Calculated properties

crystal	space group	system	functional	remark	result	experiment
ScVB2	Pmn21	(100) surface, 7.6 Å film	PET-OMAD-S (machine-learned potential)	-	surface energy 2.74 J/m²	-
beta-germanium nitride	-	(0001) facet, 4.7-Å-thick slab	DFT-PBE	-	ionization energy 6.11 eV	-
aluminum oxychloride	No. 59	two-dimensional (2D) nanosheet, 1L	DFT (LDA)	-	ionization energy 8.01 eV	-
epsilon-InSe	P-6m2	sheet, 2 layers	PBE+D3(BJ)	doubtful	hole mass (harmonic mean over directions) 2.275 m_e	-
CdMgO4Zn2	No. 38	-	DFT (r2SCAN)	-	bulk modulus 118 GPa	-
Ba2LaO6Sb	No. 148	phosphorus substituting for oxygen, sublattice concentration 1/24	r2SCAN+D3(BJ)-ATM	-	net spin moment of the cell 1 μB; largest spin moment on one atom 0.355 μB	-
TlNaF2	R-3m	(11-20) surface, 7.0 Å film	DFT-PBEsol	-	ionization energy 5.39 eV	-
Bi4Se3SI4	Pm	-	DFT (r2SCAN)	-	volume 34.6 Å³ per atom	-
Al3N7Sc3Y	No. 160	-	LDA (VWN)	-	calculated gap between filled and empty levels 0.174 eV	-
MoO6W	No. 85	neutral molybdenum antisite on the tungsten site, 32-atom simulation cell	HSE06@PBE	-	calculated widest gap near the Fermi level 2.354 eV; calculated gap between filled and empty levels 2.354 eV	-
S2Sb2SnTe2	No. 166	-	DFT-PBEsol	-	calculated band gap 0.00 eV	-
bismuth oxysulfide	No. 139	(100) facet, 5.7-Å-thick slab	HSE03	-	calculated band gap 0.00 eV	-
KMo3S3	No. 176	tungsten substituting for molybdenum, doped with 8.33% tungsten	DFT (LDA)	-	lattice constant a 8.526 Å; lattice constant c 4.371 Å; mean distance from the doped site to its 10 nearest neighbours 2.592 Å; change in volume per atom 0.221 %	-
FeNiB2	Pmc21	-	DFT-PBEsol	-	volume 7.7 Å³ per atom	-
iridium oxide	No. 136	neutral iridium vacancy, 24-atom simulation cell	DFT (r2SCAN)	-	density of states within about 0.4 eV of the Fermi level 0.519 states/eV per atom	-
BaHf2O6Sr	No. 65	neutral strontium interstitial, 30-atom simulation cell	BLYP	-	calculated widest gap near the Fermi level 3.424 eV; calculated gap between filled and empty levels 0.000 eV	-
defect chalcopyrite zinc indium selenide	-	neutral zinc vacancy, -1% biaxial (001) strain, 35-atom supercell, elemental reference states	DFT-PBEsol	-	formation energy 3.20 eV	-
In2SSe	-	two-dimensional (2D) nanosheet	PBE0@PBE	doubtful	ionization energy 7.16 eV	-
zincblende gallium nitride	-	(110) facet, 6.4-Å-thick slab	DFT-PBEsol	-	ionization energy 5.87 eV	GaN (P63mc): ionisation energy 7.5 eV (p-type; sum of electron affinity and band gap)
In3AsSb2	P-3m1	(11-20) surface, 8.2 Å film	DFT-PBEsol	-	surface energy 0.54 J/m²	-
rhombohedral lanthanum aluminate	-	-	PW91	-	calculated smallest direct gap 4.108 eV	band gap 5.6 eV (perovskite)
C	Fmmm	-	rev-vdW-DF2	-	lattice constant a 2.467 Å; lattice constant b 4.269 Å; lattice constant c 6.675 Å; density 2.270 g/cm³; mean distance to the nearest neighbour 1.423 Å; mean spacing of the layers 3.337 Å	a = 2.456, b = 4.254, c = 6.696 Å (diffraction, on the paper's own axes); C (pyrolytic carbon): density 2.21 g/cm³
AgCo3	Pm-3m	(111) surface, 4.3 Å film	DFT-PBE	-	magnetic moment 1.38 μB per atom	-
magnesium orthostannate	No. 55	-	DFT (r2SCAN)	-	volume 11.1 Å³ per atom	-
Zn4ZrSnSiGeN8	P1	-	PW91	doubtful: it includes the strain energy of another functional's geometry	formation energy -0.43 eV per atom	-
MoReS4	No. 12	two-dimensional (2D) nanosheet, 2L	PBE+D3(BJ)	-	cleavage energy 0.60 J/m²	-
Al2In3P5	No. 8	neutral phosphorus vacancy (site 3 of 5), 30-atom simulation cell	revPBE+D3(BJ)	-	largest spin moment on one atom 0.287 μB	-
rocksalt lead selenide	-	neutral lithium interstitial, in the selenium-rich limit, using a cell of 32 atoms	DFT-PBE	doubtful	formation energy -0.79 eV	-
dyscrasite (Ag3Sb)	No. 25	cadmium substituting for silver (site 3 of 3), sublattice concentration 1/24	DFT-PBEsol	-	substitution energy -0.04 eV	-
Li2MgO4Zr	No. 119	(100) facet, 4.2-Å-thick slab	r2SCAN+D3(BJ)-ATM	-	calculated smallest direct gap 4.371 eV	-
β-silver aluminate	-	(010) facet, 10.3-Å-thick slab	HSE06@PBE	-	calculated smallest direct gap 2.493 eV	-
Au2SO4	Fddd	sheet, 2 layers	PBE+D3(BJ)	-	electron affinity 4.37 eV	-